Calculated properties

| crystal | space group | system | theory | remark | result | measured |
|---|---|---|---|---|---|---|
| CoPZr2 | P21/m, no. 11 | - | DFT (PBE) | - | DOS within ~0.2 eV of E_F 0.836 states/eV per atom | - |
| ordered MoSe0.5Te1.5 | P3m1, no. 156 | neutral Te vacancy (V_Te) (site 1 of 3), periodic cell with 24 atoms | B3LYP | - | calculated largest energy gap near the Fermi level 1.087 eV; calculated E_LUMO − E_HOMO 1.087 eV | - |
| PbSSeZn (10-10) | P63mc, no. 186 | 10.2 Å thick film | DFT (PBE) | - | E_vac − E_VBM 5.28 eV | - |
| hexagonal Laves phase Al2Hf | - | - | r2SCAN meta-GGA | - | DOS within ~0.4 eV of E_F 0.319 states/eV per atom | - |
| InN3ScY | C2/m, no. 12 | - | PET-OMat-S (machine-learned potential) | - | bulk modulus 161 GPa | - |
| GeSb2Te4 | R3m | sheet, 1 layer | r²SCAN+rVV10 | doubtful | electron affinity χ 4.15 eV | - |
| C2MoSi (11-20) | P3m1, no. 156 | 6.2 Å thick film | r2SCAN meta-GGA | - | avg. NN distance r_NN 1.873 Å; slab thickness between the outermost nuclei 4.942 Å; shortest interatomic distance 1.792 Å | - |
| Al3Ga2InN6 | Cm, no. 8 | - | DFT-LDA | doubtful: it includes the strain energy of another functional's geometry | formation enthalpy -1.06 eV/atom | - |
| rhombohedral aluminum carbide | - | N-for-C substitution (N_C) (4-fold site), doped at 1 in 12, biaxially strained by -1.5% in the (0001) plane | PBE0 | - | calculated E_LUMO − E_HOMO 0.000 eV | - |
| AlCo2Ni (100) | I4/mmm, no. 139 | 7.1 Å thick film | DFT (PBE) | - | work function 4.50 eV | - |
| Cu2O3Sr (100) | Cmmm, no. 65 | 5.9 Å thick film | r2SCAN meta-GGA | - | surface energy γ 1.03 J/m² | - |
| Si2GeO6 | C222 | - | HSE06 hybrid DFT | doubtful: it includes the strain energy of another functional's geometry | alloy formation enthalpy from the P6222 parent compounds SiO2 and GeO2 3.143 meV per atom | - |
| alpha-tantalum (111) | - | 4.7 Å thick film | DFT-LDA | - | DOS within ~0.2 eV of E_F 0.966 states/eV per atom | - |
| SiO2 | I-4 | neutral O vacancy (site 1 of 2), 36-atom cell, O-rich | DFT (PBEsol) | - | formation energy E_f 5.29 eV | - |
| ordered In0.5Ga0.25Al0.25As0.75P0.25 (010) | Cm, no. 8 | 8.2 Å thick film | PBE0@PBE | - | calculated E_g^dir 2.614 eV | - |
| Al2Ga2GeO8 | C2/m, no. 12 | neutral Ga-on-Al antisite defect (Ga_Al), vs. pure elements, 26 atoms/cell | MACE-MPA-0 (machine-learned potential) | - | formation energy E_f 3.00 eV | - |
| potassium iodide | - | thin (001)-oriented layer, ca. 10 Å thick | PBE+D3 | - | calculated E_g^dir 4.050 eV | - |
| CGe2Si | P-4m2, no. 115 | neutral C-on-Si antisite defect (C_Si), periodic cell with 32 atoms | DFT (PBEsol) | - | DOS within ~0.4 eV of E_F 0.083 states/eV per atom | - |
| ordered Hf0.5Zr1.5Ga | Fmm2, no. 42 | - | PET-OMAD-S (machine-learned potential) | - | G_VRH 51.87 GPa; modulus of elasticity (Hill average) 133.3 GPa; highest Γ-point phonon frequency of the simulation cell 231.2 cm-1; alloy formation enthalpy from the I4/mcm parent compounds Zr2Ga and Hf2Ga -0.374 meV per atom; VRH Poisson's ratio 0.285; polycrystalline longitudinal sound velocity 4.539 km/s | - |
| AgCuIn4 | I422, no. 97 | neutral Cu-on-In antisite defect (Cu_In), vs. pure elements, 24 atoms/cell | DFT (PBEsol) | - | formation energy E_f 0.79 eV | - |
| MoS2Se2Ta | - | neutral Mo-on-Se antisite defect (Mo_Se) in a sheet, periodic cell with 36 atoms | DFT (PBE) | doubtful | work function 5.55 eV | - |
| Ga8NP7 | Fm-3m, no. 225 | - | MACE-MPA-0 (machine-learned potential) | doubtful: the cell and its end members may not have kept one structure | alloy formation enthalpy from the Fm-3m parent compounds GaN and GaP 90.86 meV per atom | - |
| GeNiPtSi (010) | Pmc21, no. 26 | 17.6 Å thick film | MACE-MPA-0 (machine-learned potential) | - | surface energy γ 1.52 J/m² | - |
| KBiS2 | R-3m | - | rev-vdW-DF2 | - | calculated largest energy gap near the Fermi level 1.417 eV; calculated E_LUMO − E_HOMO 1.417 eV | band gap 1.55 eV (powder, diffuse reflectance) |
| platinum silicide | - | thin (100)-oriented layer, thickness ~11 Å, Al replacing the outermost Si atoms | DFT (PBEsol) | - | avg. NN distance r_NN 2.414 Å; thickness d from the bottommost to the topmost atom 10.27 Å; nearest-neighbour separation between a substitutional atom and the host film 2.449 Å | - |
| ordered Mg0.25Cd0.5Zn0.25Te | I-4, no. 82 | - | HSE06@PBE | - | calculated VBM–CBM gap 2.14 eV | - |
| C3HfNbTa | P3m1, no. 156 | Zr-for-Nb substitution (Zr_Nb), 1 out of 4 | DFT (PBEsol) | - | DOS within ~0.4 eV of E_F 0.278 states/eV per atom | - |
| ordered KCl0.5Br0.5 | R-3m, no. 166 | - | DFT-LDA | - | volume per atom 30.2 A^3/atom | - |
| AgIO4 (100) | I-42m, no. 121 | 7.8 Å thick film | DFT (PBEsol) | - | E_vac − E_VBM 6.66 eV | - |
| IrK4O4 | I4/m, no. 87 | - | HSE06 hybrid DFT | doubtful | calculated largest energy gap near the Fermi level 2.288 eV | - |
| CsH4LiO5S | Cm, no. 8 | neutral H vacancy (V_H) (site 2 of 3), vs. pure elements, 24 atoms/cell | r2SCAN meta-GGA | doubtful: it includes the strain energy of another functional's geometry | formation energy E_f 2.80 eV | - |
| ordered SnPtSe1.5S2.5 | - | two-dimensional structure | revPBE | doubtful: it includes the strain energy of another functional's geometry | E_mix (reference: SnPtS4 and SnPtSe4 sheets of the same type) 16.92 meV per atom | - |